Computed values

* Cs2LiSbI6 in No. 123: PET-OMat-S (machine-learned potential) (remark: without LO-TO splitting) highest optical phonon frequency at Γ 154 cm⁻¹
* BaTiO3 in No. 38: rSCAN (remark: doubtful: it includes the strain energy of another functional's geometry) E − E(Pm-3m) -1.75 meV per atom
* AgSbZr2O6 in No. 123: SevenNet-0 (machine-learned potential) E_form -2.04 eV atom⁻¹
* Ge8SSe4Te3 in Pm, +4.5% uniaxial strain along [010]: LDA theoretical band gap E_g 0.65 eV
* NbMo2ReS8 in No. 187, -0.5% biaxial strain in the (0001) plane: PBE+D3(BJ) average volume per atom 17.4 Å3/atom
* HfGeSi2O8 in No. 119: PBEsol lattice parameter a 6.360 angstrom, c 5.994 angstrom, mass density 5.963 g/cm3, mean nearest-neighbour distance 1.699 angstrom, min. O–1NN distance 1.621 angstrom, longest center-to-vertex distance in the O coordination polyhedron 1.651 angstrom
* Ga2AlPAs2 in No. 156: PET-OMAD-S (machine-learned potential) E_form -0.38 eV atom⁻¹
* HfSiO4 in No. 3: PBEsol average volume per atom 15.5 Å3/atom; vs experiment: HfSiO4 (I41/amd): volume = 10.73 Å³/atom (diffraction)
* ZrSiC2 in No. 156, +3% uniaxial strain along [1-100], other dimensions held: PBE (remark: doubtful) mean high-frequency relative permittivity 15.49, directionally averaged long-wavelength refractive index 3.936
* ordered ZnS0.5Se0.25Te0.25 in No. 25, -1% biaxial strain in the (010) plane: PBEsol (remark: doubtful) directionally averaged hole effective mass (harmonic mean) 0.275 m_e
* TaWCN in No. 156: optB88-vdW (remark: doubtful) Fermi velocity averaged over the Fermi surface 4.275 10⁵ m/s
* ordered Cd0.5Mg0.5F2 in No. 65: PBEsol bulk modulus B 93 GPa
* ordered Hg0.5Zn0.5S in No. 160: Stillinger-Weber (force field) average volume per atom 22.3 Å3/atom
* HgBe3S2Se2 in No. 25: r2SCAN lattice parameter a 3.651 angstrom, b lattice parameter 3.685 angstrom, c 10.91 angstrom, mass density 5.085 g/cm3, mean nearest-neighbour distance 2.223 angstrom, min. Be–1NN distance 2.136 angstrom
* fcc Ca in Fm-3m: PBEsol bulk modulus B 18 GPa; vs experiment: bulk modulus = 17 GPa (fcc)
* PtPdSi2 in No. 31, +1.6% uniaxial strain along [100]: PBEsol lattice parameter a 3.596 angstrom, b lattice parameter 5.525 angstrom, c 5.950 angstrom, mass density 10.05 g/cm3, mean nearest-neighbour distance 2.422 angstrom, min. Pd–1NN distance 2.413 angstrom